First-principles data

* VTi<sub>2</sub>TaSi<sub>4</sub> (space group Pmm2), pressurized to 8 GPa: optB88-vdW volume 14.0 Å³/atom
* calcite-type ZnCO<sub>3</sub>, pressurized to 10 GPa: HSE06@PBE calculated band gap 6.03 eV
* AlGa<sub>5</sub>P<sub>6</sub> (space group Pm), (001) plane strained biaxially by +3%: PET-OMat-S (machine-learned potential) energy relative to the unstrained cell 19.61 meV/atom, mean in-plane stress, positive in tension 4.769 GPa
* RuO2 (space group P42/mnm), +1% uniaxial strain along [001]: PBEsol mean transverse strain -0.365 %
* VGeSi (space group P4mm): PBEsol volume 13.4 Å³/atom
* hcp Hf (space group P6<sub>3</sub>/mmc), uniaxially strained by -1% along [11-20]: PET-OMAD-S (machine-learned potential) energy relative to the unstrained cell 0.839 meV/atom, uniaxial stress, positive in tension -1.235 GPa
* AlV<sub>4</sub>Te<sub>8</sub> (space group F-43m), lattice parameters set to Nb<sub>4</sub>AlTe<sub>8</sub> values: PBE (remark: doubtful) density of states within about 0.4 eV of the Fermi level 0.448 states/eV per atom, spin polarisation near the Fermi level 70.33 %
* Pb6C5 (space group C2/m): PBEsol energy of formation 1.56 eV/atom
* Mo4S5SeTe2 (space group Cm), +0.75% biaxial strain in the (100) plane: rev-vdW-DF2 volume 20.5 Å³/atom
* CuPt-ordered InGaSb2 (space group R3m): r2SCAN shear modulus (Hill average) 26.43 GPa, Young's modulus (Hill average) 66.82 GPa, elastic constant C11 85.57 GPa, elastic constant C12 29.60 GPa, elastic constant C13 24.96 GPa, elastic constant C33 94.55 GPa
* NiPd<sub>2</sub>PtSi<sub>4</sub> (space group Pm): PBEsol energy of formation -0.63 eV/atom
* RbGaTe2 (space group P63/mmc): MACE-MPA-0 (machine-learned potential) lowest optical phonon at the zone centre (negative if imaginary) 25.15 cm⁻¹
* Sr2HfNbO6 (space group P4/mmm), on the lattice of Ba2HfNbO6: SevenNet-0 (machine-learned potential) shear modulus (Hill average) 65.69 GPa, Young's modulus (Hill average) 169.4 GPa, elastic constant C11 254.4 GPa, elastic constant C12 71.30 GPa, elastic constant C13 75.36 GPa, elastic constant C33 253.1 GPa
* Cd<sub>2</sub>HgS<sub>2</sub>Se (space group P3m1): HSE06 calculated smallest direct gap 1.173 eV
* Al<sub>2</sub>GaSb<sub>3</sub> (space group Imm2), uniaxially strained by +2.25% along [010]: mBJ hole mass (harmonic mean over directions) 0.191 m_e
* TiZrO<sub>4</sub> (space group Pnc2): MS2 (remark: doubtful: it includes the strain energy of another functional's geometry) energy of formation -3.32 eV/atom; vs measured: TiZrO4 (Pbcn): formation enthalpy = -2024.1 kJ/mol (298 K)
* Ge<sub>5</sub>SiC<sub>2</sub> (space group R3m), (0001) plane strained biaxially by +2%: r2SCAN density of states within about 0.2 eV of the Fermi level 0.065 states/eV per atom
* InAlN<sub>2</sub> (space group Cm), lattice parameters set to InGaN<sub>2</sub> values: PBEsol calculated band gap 0.87 eV; vs measured: Al0.5In0.5N (alloy, wurtzite, P63mc): optical gap = 2.56 eV (film, sputtered on sapphire, degenerate n-type 10^20-10^21 cm-3, Burstein-Moss shifted)
* AlIn<sub>2</sub>Sc<sub>2</sub>N<sub>5</sub> (space group R3m), uniaxially strained by -0.75% along [0001]: LAK calculated smallest direct gap 2.325 eV
* HfW2VN2 (space group P4mm): PBE density of states within about 0.2 eV of the Fermi level 0.407 states/eV per atom
* HfZrPb<sub>2</sub>O<sub>6</sub> (space group P4/mmm): PBEsol (remark: doubtful) mean electron mass 0.26 m_e
* Fe<sub>2</sub>YSb<sub>2</sub> (space group I4/mmm): PBE volume 20.9 Å³/atom
* cotunnite-type BaF<sub>2</sub>: PBEsol (remark: doubtful) mean electron mass 0.79 m_e
* WHf (space group Pm-3m), (110) plane strained biaxially by +0.8%: PBEsol (remark: without LO-TO splitting) top optical phonon 160 cm-1
* Ga<sub>2</sub>InP<sub>3</sub> (space group I-4m2), uniaxially strained by -1.2% along [100]: rVV10 mean electron mass 0.08 m_e
* zinc-blende CdS (space group F-43m), -1.5% biaxial strain in the (001) plane: PBEsol calculated band gap 0.88 eV; vs measured: unstrained CdS (cubic, F-43m): band gap = 2.41 eV
* wurtzite ZnS (space group P63mc): PBE elastic constant C33 131.3 GPa, elastic constant C44 27.47 GPa, Poisson's ratio (Hill average) 0.293, longitudinal speed of sound in a polycrystal 5.263 km/s, transverse speed of sound in a polycrystal 2.846 km/s, elastic Debye temperature 347.6 K; vs measured: C33 = 140 GPa (single crystal, ultrasonic), C44 = 28.6 GPa, Poisson's ratio = 0.31 (single crystal); ZnS (F-43m): longitudinal speed of sound = 5.398 km/s (295 K, Voigt-Reuss-Hill average of measured elastic constants); ZnS (phase not stated): Debye temperature = 315 K (calorimetric, low-temperature limit); ZnS (sphalerite, F-43m): transverse speed of sound = 2.56 km/s (mean value for mineral)
* TiBaO<sub>2</sub>S (space group Pm): r2SCAN calculated smallest direct gap 2.077 eV
* Mo2ZrN3 (space group P-3m1), -1% biaxial strain in the (0001) plane: PBE volume 10.6 Å³/atom
* VCaS<sub>3</sub> (space group P4mm), alternating spin-up and spin-down (001) planes: PBE net moment 0.00 μB/atom
* CuAu-ordered InGaP<sub>2</sub>: PBEsol lowest optical phonon at the zone centre (negative if imaginary) 79.10 cm⁻¹
* NiMo2 (space group P-3m1), on the lattice of NiAl2: PBEsol density of states within about 0.2 eV of the Fermi level 1.144 states/eV per atom, Drude plasma energy (mean over directions) 5.811 eV, Drude plasma energy (in the basal plane) 6.360 eV, Drude plasma energy (along c) 4.519 eV, resistivity times mean free path, ρλ (mean over directions) 6.513 10⁻¹⁶ Ω m², resistivity times mean free path, ρλ (in the basal plane) 5.632 10⁻¹⁶ Ω m²